DFT results

1. VMnNaF6 (P4_2nm), +1% equibiaxial strain in (001), other strain components zero: HSEsol maximum spin magnetic moment on a single atom 4.638 μB
2. MnTlF3 (Pm-3m), in the KMnF3 lattice: PBEsol maximum spin magnetic moment on a single atom 4.450 μB; vs expt.: unstrained MnTlF3 (cubic perovskite, Pm-3m): ordered moment 4.9 μB (for Mn, 4.2 K, neutron diffraction)
3. NbCrO4 (I-4m2), biaxial ε_∥ = +1%, (110) plane: r2SCAN maximum spin magnetic moment on a single atom 2.858 μB, E_strain 1.441 meV per atom, mean in-plane stress σ_∥ (positive = tensile) 2.150 GPa
4. FePO3 (C2/m): rev-vdW-DF2 (remark: not the ground state) maximum spin magnetic moment on a single atom 3.461 μB
5. Ba2InCrO5 (Ima2): r2SCAN maximum spin magnetic moment on a single atom 2.660 μB
6. V2NiLi6F18 (C2/m): r2SCAN maximum spin magnetic moment on a single atom 1.960 μB
7. FeF3 (Pm-3m), +1.6% biaxial strain in the (001) plane, other dimensions held: PBEsol maximum spin magnetic moment on a single atom 3.937 μB, E_strain 5.265 meV per atom, mean in-plane stress σ_∥ (positive = tensile) 3.708 GPa; vs expt.: unstrained FeF3 (pyrochlore, Fd-3m): ordered moment 3.32 μB (for Fe, neutron diffraction)
8. Rb5Mn3O6 (I-42d): r2SCAN maximum spin magnetic moment on a single atom 4.290 μB
9. Zn3Ni2Ge (Fd-3m): PBE maximum spin magnetic moment on a single atom 0.000 μB
10. La2FeAlO6 (Fm-3m): PBEsol+U maximum spin magnetic moment on a single atom 3.901 μB
11. CoFe2Lu2Si5 (Ibam): PBE maximum spin magnetic moment on a single atom 0.000 μB
12. Ni4V8Y (I4/mmm): PBE maximum spin magnetic moment on a single atom 0.000 μB
13. PrN (Fm-3m), biaxial ε_∥ = +1%, (001) plane: HSE06 (remark: doubtful: the cells may be in different spin or electronic states, so their differences needn't come from the stated change) maximum spin magnetic moment on a single atom 1.868 μB
14. SrTi2Mn2O9 (Pmmn): r2SCAN maximum spin magnetic moment on a single atom 2.880 μB
15. CeCu2SiGe (I4mm), +1.6% biaxial strain in the (100) plane, other dimensions held: PBEsol maximum spin magnetic moment on a single atom 0.372 μB, mean in-plane stress σ_∥ (positive = tensile) 4.198 GPa
16. NiNa2Si2O6 (Fdd2): PBE+U maximum spin magnetic moment on a single atom 1.800 μB
17. FeSrOTe (Cmcm): HSEsol maximum spin magnetic moment on a single atom 3.257 μB
18. Ba2FeNbO6 (P4/mmm), spins alternating (100) planes: HSE03 maximum spin magnetic moment on a single atom 4.173 μB
19. MnBa2As2O8 (C2/m): PBE+U maximum spin magnetic moment on a single atom 4.610 μB
20. SnVS4 (P3m1), biaxial ε_∥ = -2.25%, (0001) plane: LDA maximum spin magnetic moment on a single atom 1.068 μB
21. Mn3MgLi2O8 (R-3m): r2SCAN maximum spin magnetic moment on a single atom 2.940 μB; vs expt.: Mn3MgLi2O8 (cation-ordered cubic spinel, P4332): ordered moment 3 μB (powder, for Mn, 1.8 K, SQUID magnetisation isotherm up to 7 T)
22. Ni2Cs4O5 (C2/c): PBE+U maximum spin magnetic moment on a single atom 1.970 μB
23. MnGeO3 ilmenite: PBEsol (remark: doubtful: differences from other cells or methods may come from unequal k-meshes, smearings or other settings) maximum spin magnetic moment on a single atom 3.954 μB; vs expt.: ordered moment 4.6 μB (for Mn, 4.2 K, time-of-flight neutron powder diffraction)
24. SnGeRhVTe6, nanosheet, under an in-plane biaxial strain of +1.2%: HSE06 maximum spin magnetic moment on a single atom 2.007 μB